Computed values

Q: What does DFT-HSE06 give for (Se5S3)(Br2)2 (No. 8)?
A: The computed direct band gap is 2.12 eV.

Q: What does r²SCAN+U give for KNiRhF6 (F-43m)?
A: The computed direct band gap is 1.95 eV.

Q: What does DFT-HSE06 give for Rb3AlO3 (No. 12)?
A: The computed direct band gap is 4.41 eV.

Task: estimate the DFT-HSE06 result for Cs2MgSn4 (F-43m).
Answer: computed direct band gap 1.25 eV

Q: What does PBE0 give for Pb2CdF6 (P-62m)?
A: The computed direct band gap is 4.97 eV, the theoretical density is 8.30 g/cm³ and the signed distance to the hull of all other phases (positive above) is 56 meV per atom.

Q: What does DFT-HSE06 give for AuTaS3 (Cmcm)?
A: The computed direct band gap is 0.59 eV.

Task: estimate the DFT-HSE06 result for KWF7 (R3).
Answer: computed direct band gap 6.43 eV

Task: estimate the DFT-HSE06 result for TlGaF4 (No. 127).
Answer: computed direct band gap 5.52 eV

Q: What does DFT-HSE06 give for Li3AlP2 (I-42d)?
A: The computed direct band gap is 2.12 eV.
As measured, Li3AlP2 (orthorhombic, Cmce) has a band gap of 2.75 eV (approximate value).

Q: What does DFT-PBE give for KLu2F7 (No. 65)?
A: The computed direct band gap is 6.24 eV.

Task: estimate the DFT-HSE06 result for LiLuF4 (No. 88).
Answer: computed direct band gap 10.02 eV, theoretical density 6.14 g/cm³ and signed distance to the hull of all other phases (positive above) -36 meV per atom
In the lab, LiLuF4 (I41/a) shows a band gap of 11.0 eV (scheelite) and a density of 6.15 g/cm³.

Q: What does DFT-r2SCAN give for EuCO2Cl (No. 12)?
A: The computed direct band gap is 0.14 eV.

Q: What does HSE06+D3 give for LuOCl (No. 59)?
A: The computed direct band gap is 6.68 eV, the theoretical density is 6.21 g/cm³ and the signed distance to the hull of all other phases (positive above) is 72 meV per atom.

Q: What does DFT-HSE06 give for rock-salt AgCl (Fm-3m)?
A: The computed direct band gap is 4.62 eV.
Experiment gives it a smallest direct gap of 5.1 eV (roughly, at an unstated temperature, from the absorption edge).

Q: What does DFT-HSE06 give for ordered In0.5Al0.5F3 (No. 74)?
A: The computed direct band gap is 7.72 eV.

Q: What does DFT-HSE06 give for LiAsO3 (No. 15)?
A: The computed direct band gap is 5.47 eV.

Q: What does DFT-HSE06 give for Te2O3F2 (No. 2)?
A: The computed direct band gap is 4.81 eV.

Task: estimate the DFT-HSE06 result for Mg2HfTiN4 (No. 166).
Answer: computed direct band gap 2.57 eV, theoretical density 6.57 g/cm³ and signed distance to the hull of all other phases (positive above) 39 meV per atom

Task: estimate the DFT-HSE06 result for CaThF6 (No. 65).
Answer: computed direct band gap 9.07 eV

Task: estimate the HSE06+D3 result for LaYO2I2 (No. 11).
Answer: computed direct band gap 4.57 eV and theoretical density 6.03 g/cm³

Task: estimate the HSEsol result for Ag2CdSI2 (No. 36).
Answer: computed direct band gap 2.12 eV, theoretical density 5.53 g/cm³ and signed distance to the hull of all other phases (positive above) 42 meV per atom

Task: estimate the DFT-HSE06 result for BaHgO2 (P63/mmc).
Answer: computed direct band gap 3.98 eV

Task: estimate the r²SCAN+U result for MnV3O5 (No. 2).
Answer: computed direct band gap 0.83 eV

Q: What does DFT-HSE06 give for Al3O3N (No. 166)?
A: The computed direct band gap is 5.86 eV.